crystal; symmetry; case; experiment; functional; remark; result
TaNb₃C₂N₂; Pmm2; biaxial ε_∥ = -2.25%, (100) plane; -; PW91; doubtful: the k-mesh, or the interpolation on it, may be too coarse; D(E) averaged from about 0.2 eV below to about 0.2 eV above E_F 0.440 states/eV per atom
HgZnTe₂; R-3m; -; -; GGA-PBEsol; -; formation energy -0.11 eV per atom
Pb₂SeTe; C2/m; -; PbSe0.5Te0.5 (alloy, Fm-3m): band gap 0.3 eV (300 K, optical gap); rev-vdW-DF2; -; calculated band gap 0.69 eV
ScPb₂SbO₆; Fm-3m; -; a = 8.105 Å (double perovskite); GGA-PBE; -; "crystal density 8.247 g/cm^3; mean nearest-neighbour (NN) spacing 2.182 Å; lattice parameter a 8.170 Å; avg. NN distance at the Sb site (6 neighbors) 1.992 Å"
BaPb₃; R-3m; -; a = 7.287, c = 25.77 Å (hR9), density 9.62 g/cm³ (Mg3In type, single crystal, X-ray density, single-crystal X-ray diffraction); LDA; -; "lattice parameter a 7.189 Å; unit-cell edge length c 25.19 Å; crystal density 10.06 g/cm^3; mean nearest-neighbour (NN) spacing 3.331 Å; d_min(Ba–first shell) 3.551 Å; longest center-to-vertex distance in the Ba coordination polyhedron 3.614 Å"
InAl₂P₂As; I-4m2; -; -; GGA-PBE; doubtful: it includes the strain energy of another functional's geometry; formation energy -0.44 eV per atom
Dy₂O₂Te; I4/mmm; -; volume 19.09 Å³/atom (diffraction); CHGNet 0.3.0 (machine-learned potential); -; volume 19.2 Å³ per atom
SrCl₂; Pnnm; -; -; PET-OMAD-S (machine-learned potential); -; softest optical mode frequency at q = 0 (negative if unstable) 46.25 1/cm
Pb₂CGe; R3m; -; -; GGA-PBEsol; -; "D(E) averaged from about 0.2 eV below to about 0.2 eV above E_F 0.250 states/eV per atom; avg. Fermi velocity v_F 5.718 10⁵ m/s"
Ga; Fm-3m; -; -; r²SCAN+D3(BJ); -; "D(E) averaged from about 0.2 eV below to about 0.2 eV above E_F 0.359 states/eV per atom; avg. Fermi velocity v_F 17.07 10⁵ m/s"
In₂TeSe; R3m; biaxial ε_∥ = -4.5%, (0001) plane; -; PET-OMAD-S+D3(BJ) (machine-learned potential); -; softest optical mode frequency at q = 0 (negative if unstable) 23.47 1/cm
In₃GaAs₄; R3m; biaxial ε_∥ = -0.8%, (0001) plane; -; MACE-MPA-0 (machine-learned potential); -; softest optical mode frequency at q = 0 (negative if unstable) 35.61 1/cm
ScBCO; -; 2D slab, lattice fixed to that of GaBCO; -; HSE06; doubtful; electron affinity χ 4.33 eV
Ru₂Cu₃Al₃; P-6m2; -; -; SevenNet-l3i5 (machine-learned potential); -; bulk elastic modulus 125 GPa
Ca₂Bi; I4/mmm; -; volume 30.71 Å³/atom (diffraction); PET-MAD-S 1.6 (machine-learned potential); -; volume 32.9 Å³ per atom
PdNi; P-6m2; +2.25% biaxial strain parallel to (10-10), zero out-of-plane strain; -; GGA-PBEsol; -; "D(E) averaged from about 0.2 eV below to about 0.2 eV above E_F 2.035 states/eV per atom; avg. Fermi velocity v_F 2.105 10⁵ m/s; spin polarization near E_F -81.94 %; largest local magnetic moment (spin contribution) 0.874 μB; total energy per atom referenced to zero strain 17.28 meV/atom; average in-plane stress (σ_xx + σ_yy)/2 (tensile > 0) 9.131 GPa"
Mn2Ir4HgGe; R-3m; -3% biaxial strain in the (0001) plane; -; GGA-PBEsol; -; "D(E) averaged from about 0.2 eV below to about 0.2 eV above E_F 0.578 states/eV per atom; spin polarization near E_F 78.30 %; largest local magnetic moment (spin contribution) 3.343 μB"
ZnTe; P63mc; started as P63mc (form 2); ZnTe (F-43m): volume 28.22 Å³/atom (diffraction); GGA-PBEsol; -; volume 28.0 Å³ per atom
CaSnZnO₃; P4mm; pressure: 2 GPa; -; rev-vdW-DF2; -; volume 14.8 Å³ per atom
TiMo₂CrB₄; Amm2; -; -; PET-OMat-S (machine-learned potential); -; formation energy -0.63 eV per atom
CdZnSSe; Amm2; -; -; rev-vdW-DF2; -; "D(E) averaged from about 0.2 eV below to about 0.2 eV above E_F 0.219 states/eV per atom; avg. Fermi velocity v_F 3.977 10⁵ m/s"
TiRuO₄; Pmn2₁; uniaxial strain ε = -1.5% along [001]; -; GGA-PBEsol; -; "lattice parameter a 3.016 Å; b lattice parameter 9.156 Å; unit-cell edge length c 4.495 Å; crystal density 5.698 g/cm^3; mean nearest-neighbour (NN) spacing 1.942 Å; d_min(O–first shell) 1.907 Å"
SrPbTi₂O₆; P4/mmm; biaxial ε_∥ = +1.2%, (001) plane; -; r²SCAN; doubtful; directional harmonic mean hole mass ⟨1/m_h*⟩⁻¹ 1.625 m0
BiSbTe3; R3m; -2.25% biaxial strain in the (0001) plane; -; CHGNet 0.3.0+D3(BJ) (machine-learned potential); -; "total energy per atom referenced to zero strain 1.719 meV/atom; average in-plane stress (σ_xx + σ_yy)/2 (tensile > 0) -0.375 GPa"